r2SCAN+rVV10 predicts that Ga4As2O9 (P321) has a calculated least direct gap of 4.40 eV.
HSE predicts that SbI2Cl (Pnma) has a calculated least direct gap of 3.22 eV.
r2SCAN+rVV10 predicts that Ta2SbO7 (Cc) has a calculated least direct gap of 2.28 eV.
HSE predicts that CaSc2O4 (P-6) has a calculated least direct gap of 4.78 eV.
r2SCAN+U predicts that FeMoO3 (R-3) has a calculated least direct gap of 1.68 eV.
HSE predicts that Al2CO (R-3m) has a calculated least direct gap of 1.76 eV.
HSE predicts that Bi2MnO6 (P312) has a calculated least direct gap of 2.21 eV.
r2SCAN+rVV10 predicts that CdTe (Pnma) has a calculated least direct gap of 1.27 eV. Measurements on CdTe (zincblende, F-43m) find a band gap of 1.4 eV.
HSE gives Be3N2 (Ia-3) a calculated least direct gap of 4.57 eV. Experiment gives Be3N2 (Ia-3) a band gap of 3.8 eV (film, ellipsometry).
HSE gives PbMoO4 (P-1) a calculated least direct gap of 2.96 eV.
HSE predicts that Na2BeO2 (I-42d) has a calculated least direct gap of 5.39 eV.
HSE predicts that AlTaO4 (Pbcn) has a calculated least direct gap of 5.03 eV.
HSE gives HfSi2O6 (C2/c) a calculated least direct gap of 7.53 eV.
HSE predicts that Na4LiH5 (Immm) has a calculated least direct gap of 4.92 eV.
r²SCAN predicts that K3SrF5 (P21/m) has a calculated least direct gap of 6.57 eV.
HSE gives C36N2S5 (C2) a calculated least direct gap of 0.37 eV.